HSE run on K2Ba2OTe2 (I4/mmm) finished: calculated direct band gap = 3.30 eV
HSE run on Be2FeN2 (P-3m1) finished: calculated direct band gap = 2.22 eV
r2SCANh run on LiSrNbS4 (I-4) finished: calculated direct band gap = 2.37 eV, mass density = 3.01 g/cc, energy above the lowest-energy combination of other phases = 42 meV/atom
HSE run on barium zinc oxysulfide (BaZnOS) (Cmcm) finished: calculated direct band gap = 3.69 eV
r2SCANh run on delafossite copper tantalum nitride finished: calculated direct band gap = 1.60 eV, mass density = 9.17 g/cc, energy above the lowest-energy combination of other phases = 135 meV/atom
HSE run on Lu4O5F2 (R-3m) finished: calculated direct band gap = 6.06 eV, mass density = 9.77 g/cc
HSE run on RbNaSnS2 (Pnma) finished: calculated direct band gap = 1.21 eV
HSE run on CsAl2Cl7 (C2) finished: calculated direct band gap = 6.91 eV
HSE run on lutetium(III) hydroxide (Lu(OH)3) (Pm) finished: calculated direct band gap = 6.05 eV
r2SCAN+U run on Ac2MgVO6 (Pmna) finished: calculated direct band gap = 1.38 eV
HSE run on lithium magnesium nitride (LiMgN) (Pnma) finished: calculated direct band gap = 3.48 eV; vs measured: LiMgN (alloy, Fm-3m): band gap = 3.2 eV (photoacoustic spectroscopy)
HSE run on Li2ZrN2 (P-3m1) finished: calculated direct band gap = 3.53 eV
r²SCAN run on Rb2LiInF6 (C2/c), NM calculation finished: calculated direct band gap = 6.26 eV
r2SCAN+rVV10 run on Sc(OH)2Br (P-3m1) finished: calculated direct band gap = 4.42 eV
HSE run on BaSrHf2O6 (Pmma) finished: calculated direct band gap = 5.46 eV
r2SCAN+U run on Ra2FeO3I (P4/nmm) finished: calculated direct band gap = 2.26 eV